- trigonal HfZrTiN₃ (P3m1): DFT-LDA density of states within about 0.4 eV of the Fermi level 0.334 states/eV per atom
- trigonal VPt₃Se₈ (P-3m1), +2% uniaxial strain along [1-100]: optB86b-vdW density of states within about 0.4 eV of the Fermi level 0.392 states/eV per atom, spin polarisation near the Fermi level 41.52 %, largest spin moment on one atom 1.626 μB
- Pt3Ag2Cu7 (P-4m2): WC density of states within about 0.4 eV of the Fermi level 0.404 states/eV per atom
- trigonal GeSiCSn (P3m1): DFT-LDA density of states within about 0.4 eV of the Fermi level 0.301 states/eV per atom
- hexagonal HfFe₆Ge₆ (P6/mmm), spins alternating (0001) planes: DFT (PBEsol) density of states within about 0.4 eV of the Fermi level 0.847 states/eV per atom, largest spin moment on one atom 1.506 μB, energy relative to the ferromagnetic start -24.70 meV per Fe atom; vs experiment: HfFe6Ge6 (P6/mmm): ordered moment 1.9 μB (for Fe, at a low temperature, by neutron diffraction, on a powder)
- Mo9PtNiCu (P4mm), +0.8% biaxial strain in the (001) plane: DFT (PBEsol) density of states within about 0.4 eV of the Fermi level 0.772 states/eV per atom, energy relative to the unstrained cell 1.317 meV/atom, mean in-plane stress, positive in tension 1.483 GPa
- trigonal Ti₅SSe₅Te₄ (P3m1): r2SCAN+rVV10 (remark: doubtful: the average over energy may be far from the value at the Fermi level itself, and can even change the other way) density of states within about 0.4 eV of the Fermi level 0.361 states/eV per atom
- monoclinic Hf₂TiN₃ (C2/m), +3.6% uniaxial strain along [001], other dimensions held: DFT (PBE) density of states within about 0.4 eV of the Fermi level 0.377 states/eV per atom, energy relative to the unstrained cell 18.23 meV/atom, uniaxial stress, positive in tension 14.36 GPa
- orthorhombic Sc₂NbVAl₄Sb₄ (C222): DFT (PBEsol) density of states within about 0.4 eV of the Fermi level 0.541 states/eV per atom
- monoclinic HfMo₂N₃ (C2/m), C2/m order with 50% unlike pairs: WC density of states within about 0.4 eV of the Fermi level 0.314 states/eV per atom
- Co3Ni5Si8 (Pm), +2% uniaxial strain along [001], other dimensions held: DFT (PBE) density of states within about 0.4 eV of the Fermi level 0.348 states/eV per atom, energy relative to the unstrained cell 3.850 meV/atom, uniaxial stress, positive in tension 5.178 GPa
- monoclinic MoW₃Si₈ (C2/m): DFT (PBEsol) density of states within about 0.4 eV of the Fermi level 0.136 states/eV per atom
- orthorhombic Ag₂InGaTe₄ (Ama2): DFT-LDA density of states within about 0.4 eV of the Fermi level 0.169 states/eV per atom, energy relative to the I-4 order 46.48 meV/atom
- monoclinic HfTi₅C₃N₃ (Cm): AM05 density of states within about 0.4 eV of the Fermi level 0.310 states/eV per atom
- monoclinic LiV₂O₄ (P2₁/m): DFT (PBEsol) density of states within about 0.4 eV of the Fermi level 0.521 states/eV per atom, spin polarisation near the Fermi level 85.20 %, largest spin moment on one atom 1.356 μB
- tetragonal Ba₂YCu₃O₈ (P4/mmm), -3% biaxial strain in the (001) plane: DFT (PBE) (remark: doubtful) density of states within about 0.4 eV of the Fermi level 0.499 states/eV per atom
- CaCoCl5 (C2/c): DFT (PBE) (remark: doubtful) density of states within about 0.4 eV of the Fermi level 0.354 states/eV per atom, spin polarisation near the Fermi level -51.36 %
- rhombohedral Rb₄Au₇Sn₂ (R-3m), +0.75% biaxial strain in the (11-20) plane: DFT (PBE) density of states within about 0.4 eV of the Fermi level 0.263 states/eV per atom, energy relative to the unstrained cell 0.545 meV/atom, mean in-plane stress, positive in tension 0.348 GPa
- monoclinic Zr₅SnN₆ (C2/m), on the lattice of Ti5SnN6: DFT-LDA density of states within about 0.4 eV of the Fermi level 0.251 states/eV per atom
- orthorhombic NiSi (Cmmm): DFT (PBE) density of states within about 0.4 eV of the Fermi level 0.366 states/eV per atom
- orthorhombic ZrW₃Si₈ (Amm2), on the lattice of ZrTi3Si8: DFT (PBE) density of states within about 0.4 eV of the Fermi level 0.478 states/eV per atom
- cubic Co₂Si (Fm-3m), spins ferromagnetic: revPBE (remark: doubtful) density of states within about 0.4 eV of the Fermi level 1.258 states/eV per atom, spin polarisation near the Fermi level -26.95 %
- cubic Co₃S₄ (Fd-3m): RPBE density of states within about 0.4 eV of the Fermi level 0.665 states/eV per atom
- trigonal Ti₃Ta₃Al₂C₄ (P-3m1), +0.8% biaxial strain in the (11-20) plane: DFT (PBEsol) density of states within about 0.4 eV of the Fermi level 0.297 states/eV per atom
- lautite (CuAsS) (Pnma), +2% biaxial strain in the (001) plane, other dimensions held: DFT-LDA density of states within about 0.4 eV of the Fermi level 0.113 states/eV per atom, energy relative to the unstrained cell 8.058 meV/atom, mean in-plane stress, positive in tension 3.467 GPa
- orthorhombic InBiGaAlSb₄ (Aem2), -3% biaxial strain in the (100) plane: r2SCAN meta-GGA density of states within about 0.4 eV of the Fermi level 0.217 states/eV per atom, energy relative to the unstrained cell 11.37 meV/atom, mean in-plane stress, positive in tension -1.602 GPa
- cubic Nd₂V₂O₇ (Fd-3m), -1.5% biaxial strain in the (001) plane: DFT (PBEsol) (remark: doubtful: the cells may be in different spin or electronic states, so their differences needn't come from the stated change) density of states within about 0.4 eV of the Fermi level 1.386 states/eV per atom, energy relative to the unstrained cell 11.88 meV/atom
- orthorhombic Ta₂WMoS₈ (Pmm2), -2% biaxial strain in the (010) plane: PBE+D3(BJ) density of states within about 0.4 eV of the Fermi level 0.428 states/eV per atom
- trigonal CoZnO₂ (P3m1), P3m1 order with 17% unlike pairs: DFT (PBE) (remark: doubtful) density of states within about 0.4 eV of the Fermi level 0.464 states/eV per atom, spin polarisation near the Fermi level -66.59 %
- trigonal RuIrCo (P3m1): revPBE density of states within about 0.4 eV of the Fermi level 1.200 states/eV per atom, largest spin moment on one atom 1.361 μB
- trigonal ZrTa₃Nb₄N₈ (P3m1), +1% biaxial strain in the (0001) plane, other dimensions held: LAK density of states within about 0.4 eV of the Fermi level 0.223 states/eV per atom
- W3MoS4Te4 (Pm), +3% uniaxial strain along [010], other dimensions held: DFT (PBEsol) density of states within about 0.4 eV of the Fermi level 0.321 states/eV per atom